Calculated properties

| formula | symmetry | case | method | remark | result | observed |
|---|---|---|---|---|---|---|
| AgCuHgPbS4 | I-4 | - | r2SCAN | - | density of states within about 0.2 eV of the Fermi energy 0.164 states/eV per atom | - |
| C18H12N2O2 | P-1 | - | LDA | - | calculated minimum direct band gap 1.136 eV | C18H12N2O2 (P-1): optical gap = 2.1 eV (film, UV-Vis absorption onset) |
| RbCrSe2 | R-3m | spins up-up-down-down | HSEsol | - | net spin moment 0.0 μ_B/atom | - |
| CaLiGa3 | I-4m2 | - | HSE06 | - | ΔEf -0.4 eV per atom | - |
| TaNi3 | Pmmn | - | HSE06 | - | calculated energy gap 0.0 eV | - |
| carbon dioxide | Pbcn | at 1.5 gigapascals | HSE06+D3 | - | lattice parameter b 6.130 Å; lattice parameter c 5.705 Å; crystallographic density Dx 1.800 g/cc; mean nearest-neighbor separation 1.161 Å; shortest O–neighbor distance in the first coordination shell 1.161 Å; longest center-to-vertex distance in the O coordination polyhedron 1.161 Å | CO2 (solid, Pa-3) at ambient pressure: density = 1.563 g/cm³ (dry ice) |
| TaW2S2Se4 | P3m1 | - | HSE06+D3(BJ) | - | ΔEf -0.8 eV per atom | - |
| Mg3WN4 | C2/m | +1% biaxial (001) strain at constant perpendicular cell length | mTASK | - | conduction-band effective mass 1.38 m₀ | - |
| U2Co3Si | P63/mmc | - | LDA (VWN) | - | density of states within about 0.4 eV of the Fermi energy 1.581 states/eV per atom; largest on-site spin moment 0.000 μ_B | - |
| Hf5Se3S | Cm | - | MACE-MPA-0 (machine-learned potential) | without LO-TO splitting | ω_max(Γ) 248 cm^-1 | - |
| Ca3Ga4Sn2 | C2/m | - | r2SCAN | - | calculated energy gap 0.0 eV | - |
| La3Al15Ge5O37 | Cc | - | PBEsol | doubtful: the cell isn't fully relaxed | calculated minimum direct band gap 2.082 eV | - |